Computed values

Q: What does optB86b-vdW give for a two-dimensional structure of monoclinic WNbS4 (space group #8) (1L)?
A: The WF is 6.05 eV.

Q: What does DFT (PBE) give for a (001) slab of rock-salt scandium monoantimonide (space group #225) (slab thickness = 8.8 Å)?
A: The WF is 4.15 eV.

Task: estimate the PW91 result for a thin film exposing the (110) face of indium monophosphide (InP) (ca. 10 Å thick).
Answer: WF 4.67 eV

Task: estimate the r2SCAN meta-GGA result for a (100) slab of FeB-type hafnium monosilicide (slab thickness = 10.2 Å).
Answer: WF 2.69 eV

Task: estimate the r2SCAN meta-GGA result for the (11-20) surface of MoRu (space group P-6m2) (6.8 Å film).
Answer: WF 4.13 eV

Experimentally, VO2 (P21/c) has a work function of 4.81 eV.
Q: What does RPBE give for the (100) surface of rutile VO2 (space group P42/mnm) (4.5 Å film)?
A: The WF is 5.24 eV.

Task: estimate the r2SCAN meta-GGA result for a (010) slab of monoclinic Al3Cu (space group #12) (slab thickness = 8.3 Å).
Answer: WF 4.13 eV

Experiment gives CrB (Cmcm) a work function of 3.03 eV (298 K).
Q: What does r2SCAN meta-GGA give for a (001) slab of orthorhombic chromium monoboride (slab thickness = 11.6 Å) (remark: doubtful)?
A: The WF is 4.89 eV.

Q: What does DFT (PBE) give for a (110) slab of L10 titanium monoaluminide (slab thickness = 12.0 Å)?
A: The WF is 4.08 eV.

Task: estimate the DFT (PBEsol) result for a (100) slab of orthorhombic VTiGe2 (space group #44) (slab thickness = 9.5 Å).
Answer: WF 4.02 eV

Q: What does DFT (PBE) give for a (10-10) slab of NiAs-type vanadium monophosphide (slab thickness = 10.9 Å)?
A: The WF is 4.76 eV.

In the lab, NiAl (CsCl structure (B2), Pm-3m) shows a work function of 4.81 eV ((110) face, photoemission low-energy cutoff).
Task: estimate the r2SCAN meta-GGA result for a (100) slab of monoclinic nickel monoaluminide (NiAl) (space group #12) (slab thickness = 16.0 Å).
Answer: WF 4.52 eV

Q: What does RPBE give for the (100) surface of BaPtSi3 (space group I4mm) (8.8 Å film)?
A: The WF is 3.54 eV.

Task: estimate the DFT (PBEsol) result for a (110) slab of tetragonal potassium bismuth disulfide (KBiS2) (space group #123) (slab thickness = 14.8 Å) (remark: doubtful).
Answer: WF 4.32 eV

Q: What does DFT (PBEsol) give for a (001) slab of monoclinic CuAu4 (space group #12) (slab thickness = 11.7 Å)?
A: The WF is 5.26 eV.

Task: estimate the DFT (PBEsol) result for the (001) surface of PdNiSi2 (space group P21) (4.6 Å film).
Answer: WF 4.81 eV

Q: What does DFT-LDA give for a sheet of TaMoSe4 (space group Cm) (5 layers)?
A: The WF is 5.77 eV.

Q: What does PBE+D3 give for a thin film exposing the (001) face of magnesium monoxide (MgO) (≈8 Å thick, Mg → Cu substitution at the outermost Mg sites)?
A: The WF is 5.20 eV.

Q: What does r2SCAN+SOC give for a (010) slab of orthorhombic WThB4 (space group #65) (slab thickness = 4.8 Å)?
A: The WF is 3.26 eV.

Task: estimate the DFT (PBE) result for a (100) slab of tetragonal LaSbTe (space group #129) (slab thickness = 6.5 Å).
Answer: WF 4.31 eV

Q: What does DFT (PBE) give for a (100) film of W4Mo (about 13 Å thick ({211} on the underlying cubic axes), with Co for the outermost W)?
A: The WF is 4.84 eV.

Q: What does PW91 give for a thin film exposing the (111) face of cobalt disilicide (CoSi2) (ca. 12 Å thick)?
A: The WF is 4.96 eV.

Task: estimate the r2SCAN+D3(BJ) result for a two-dimensional structure of orthorhombic Ta2PdSe5 (space group #63) (layer count 2).
Answer: WF 5.14 eV

Task: estimate the r2SCAN meta-GGA result for a (11-20) slab of rhombohedral Co2LaGe (space group #166) (slab thickness = 8.1 Å).
Answer: WF 3.38 eV

Task: estimate the DFT (PBEsol) result for a (100) slab of orthorhombic PtIrGeSi (space group #31) (slab thickness = 7.2 Å).
Answer: WF 4.90 eV

Q: What does WC give for a (001) slab of orthorhombic Fe2MoB4 (space group #71) (slab thickness = 6.3 Å)?
A: The WF is 4.32 eV.

Q: What does PW91 give for a (110) slab of orthorhombic ordered CuIn0.5Al1.5 (space group #42) (slab thickness = 6.6 Å)?
A: The WF is 4.20 eV.

Task: estimate the DFT-LDA result for a (11-20) slab of trigonal TaSiC2 (space group #156) (slab thickness = 4.8 Å).
Answer: WF 4.38 eV

Q: What does DFT (PBEsol) give for a (100) slab of monoclinic Ni4Pt (space group #12) (slab thickness = 7.2 Å)?
A: The WF is 4.94 eV.

Q: What does DFT-LDA give for a (10-10) slab of NiAs-type chromium monoantimonide (slab thickness = 10.3 Å)?
A: The WF is 4.99 eV.

Q: What does r2SCAN meta-GGA give for a (001) slab of orthorhombic Sn2Ni3 (space group #62) (slab thickness = 4.1 Å)?
A: The WF is 4.60 eV.

Q: What does PBE+D3(BJ) give for a two-dimensional structure of hexagonal MoSeTe (space group #186) (layer count 4) (remark: doubtful)?
A: The WF is 5.39 eV.